simple cubic Sb / r2SCAN+D3(BJ) / average volume per atom 28.6 Å3/atom [measured: volume 31.55 Å³/atom (diffraction)]
NiHfSi₂ (#123) / PET-OMat-S (machine-learned potential) (remark: without LO-TO splitting) / highest-frequency Γ mode without LO–TO splitting 330 cm^-1
cubic CrN / DFT-PBE (remark: not the ground state) / magnetic moment per atom 1.23 μ_B/atom
CuPt₃ (#47), at 2.5 GPa / MEAM (force field) / average volume per atom 14.3 Å3/atom
Ga₂CdLi (#10) / MACE-MPA-0 (machine-learned potential) / bulk elastic modulus 37 GPa
Al₂NP (#160) / PET-OMat-S (machine-learned potential) / isotropic shear modulus μ (Hill approximation) 60.57 GPa / Young's modulus (Voigt–Reuss–Hill average) 153.6 GPa / elastic stiffness c11 183.5 GPa / elastic stiffness c12 52.01 GPa / elastic stiffness c13 69.19 GPa / elastic stiffness c33 263.8 GPa
TiTa (Cmmm), -2.4% uniaxial strain along [100], other dimensions held / DFT-r2SCAN / N(EF) 1.607 states/eV per atom / Fermi velocity averaged over the Fermi surface 3.833 10⁵ m/s / elastic strain energy 6.355 meV/atom / tension-positive uniaxial stress -4.977 GPa
GaBN2 (R3m) / DFT-r2SCAN / average electron effective mass 0.43 mₑ
CuSn₂O₃ (#129) / SevenNet-l3i5 (machine-learned potential) (remark: doubtful: it includes the strain energy of another functional's geometry) / formation energy per atom -1.01 eV per atom
FeGeSi (#46), no spin / DFT-PBE / calculated VBM–CBM gap 0.00 eV
Be₃Cd₃SSe₅ (#156) / DFT-PBE / formation energy per atom -0.61 eV per atom
B2 OsSi / optB88-vdW (remark: doubtful) / DOS within ~0.2 eV of EF 0.150 states/eV per atom